Computed values

With HSE06@PBE, we obtain for tetragonal ZnSnO2 (I4mm, #107) a calculated lowest direct bandgap of 1.963 eV.
Calculations on CuCo6 (Cmcm) with SevenNet-l3i5 (machine-learned potential) yield a heat of formation of 0.17 eV per atom.
Calculations on WO3 (P4/nmm) with PET-MAD-S 1.6 (machine-learned potential) yield a mean atomic volume of 13.9 Å3/atom. Experiment gives it a volume of 13.83 Å³/atom (diffraction).
With DFT-PBEsol, we obtain for Cs2LiIrC6N6 (Fm-3m) (+3.6% biaxial strain in the (001) plane) a volumetric mass density of 3.209 g/cm^3, an average nearest-neighbor distance of 1.615 Å, a shortest C nearest-neighbour distance of 1.172 Å, a longest center-to-vertex distance in the C coordination polyhedron of 1.175 Å and a lattice strain perpendicular to the (001) planes of -1.763 %.
Calculations on cubic K2TaCl6 (Fm-3m, #225) with DFT-r2SCAN yield an electronic density of states near the Fermi level (within about 0.2 eV) of 0.818 states/eV per atom.
Calculations on hexagonal CoAg2Cu (P-6m2, #187) with DFT-r2SCAN yield a net spin moment of 0.50 μ_B/atom.
With GW (G₀W₀@PBE), we obtain for Mo4S6SeTe (Pm) (at 8 GPa) a calculated lowest direct bandgap of 1.341 eV.
With PET-OMat-S (machine-learned potential), we obtain for monoclinic NiCu5 (C2/m, #12) (-0.75% biaxial strain in the (001) plane) a mean atomic volume of 11.5 Å3/atom.
With DFT-r2SCAN, we obtain for orthorhombic Ge2SiC (Pmm2, #25) a lowest zone-centre optic mode frequency (negative when imaginary) of 142.5 cm-1.
Calculations on rhombohedral NiFe (R-3m, #166) (+0.8% biaxial strain in the (0001) plane) with DFT-PBE yield a calculated energy band gap of 0.00 eV.
With PET-OMat-S (machine-learned potential), we obtain for monoclinic HfWZr2Si4 (Pm, #6) a heat of formation of -0.64 eV per atom.
With rev-vdW-DF2, we obtain for hexagonal NbW3Se8 (P-6m2, #187) (remark: doubtful) an electronic density of states near the Fermi level (within about 0.4 eV) of 0.224 states/eV per atom.
Calculations on trigonal Sr2GeVO6 (P-3m1, #164) with r2SCAN+rVV10 yield a net spin moment of 0.10 μ_B/atom.
Calculations on tetragonal Sr2RuTaO6 (P4/mmm, #123) with SCAN yield an electronic density of states near the Fermi level (within about 0.2 eV) of 0.182 states/eV per atom, a spin polarization near the Fermi level of -84.23 % and a largest local magnetic moment (spin contribution) of 0.819 μB.
With DFT-PBE, we obtain for Li2TaNbO6 (R-3) (+3.38% shear strain between [11-20] and [1-100]) an average nearest-neighbor distance of 1.991 Å, a shortest Ta nearest-neighbour distance of 1.993 Å and a longest center-to-vertex distance in the Ta coordination polyhedron of 2.012 Å.
Calculations on orthorhombic ScPb2BiO6 (Amm2, #38) (on the lattice of ScPb2TaO6) with DFT-PBE yield an average nearest-neighbor distance of 2.123 Å and a mean Bi-site bond distance (CN = 4) of 2.053 Å.
With optB88-vdW, we obtain for GaAlSeS (P3m1) an electron effective mass of 0.56 m0.
Calculations on alpha-Ti (P6_3/mmc, #194) (-0.5% biaxial strain in the (0001) plane) with MACE-MPA-0 (machine-learned potential) yield a mean atomic volume of 17.2 Å3/atom. Experiment gives unstrained Ti (P63/mmc) a volume of 17.66 Å³/atom (diffraction).
With DFT-PBEsol, we obtain for wurtzite InAs (P6_3mc, #186) a mean atomic volume of 28.2 Å3/atom. Experiment gives InAs (F-43m) a volume of 27.79 Å³/atom (diffraction).
With DFT-r2SCAN, we obtain for orthorhombic TiSi2O6 (C222, #21) (+0.75% biaxial strain in the (001) plane) a calculated energy band gap of 4.61 eV.
Calculations on a sheet of SnSSe (+1.6% biaxial strain in its plane) with r2SCAN+rVV10 (remark: doubtful) yield an E_vac − E_CBM of 5.42 eV.
Calculations on As2Te2S (R3m) with DFT (LDA) (remark: doubtful: it includes the strain energy of another functional's geometry) yield a heat of formation of -0.05 eV per atom.
Calculations on orthorhombic Ti2PdPt (Pmm2, #25) with EAM (force field) yield an incompressibility of 152 GPa.
With DFT-PBE, we obtain for 4H-SiC (started as P63mc) an energy per atom referenced to the P3m1 structure of -0.82 meV/atom.
With DFT-PBE, we obtain for monoclinic MnMoGe2 (P2_1, #4) (-1% biaxial strain in the (001) plane) a longest center-to-vertex distance in the Ge coordination polyhedron of 3.123 Å and a lattice strain perpendicular to the (001) planes of 0.694 %.
With DFT-PBEsol, we obtain for tetragonal Fe3Pt2Pd3 (P-4m2, #115) a net spin moment of 1.34 μ_B/atom.
With DFT-PBEsol, we obtain for rhombohedral double perovskite Ba2BiTaO6 (+2% uniaxial strain along [0001], other dimensions held) an E_strain of 3.176 meV/atom and a uniaxial stress (+ tensile, − compressive) of 3.492 GPa.
With SevenNet-l3i5 (machine-learned potential), we obtain for rhombohedral InGaAl2O6 (R3, #146) (+2.4% uniaxial strain along [0001], other dimensions held) an E_strain of 5.395 meV/atom and a uniaxial stress (+ tensile, − compressive) of 7.120 GPa.
Calculations on trigonal VWSe2Te2 (P3m1, #156) with rev-vdW-DF2 yield a net spin moment of 0.14 μ_B/atom.
With SevenNet-l3i5 (machine-learned potential), we obtain for orthorhombic Cu3CSe (Pmmm, #47) (+0.5% uniaxial strain along [100]) a mean atomic volume of 14.1 Å3/atom.
With DFT-PBE, we obtain for trigonal ZrMoN2 (P-3m1, #164) (on the lattice of TiMoN2) a calculated energy band gap of 0.00 eV.
Calculations on monoclinic IrCoCu4Al6 (P2/m, #10) with DFT-PBEsol yield a heat of formation of -0.28 eV per atom.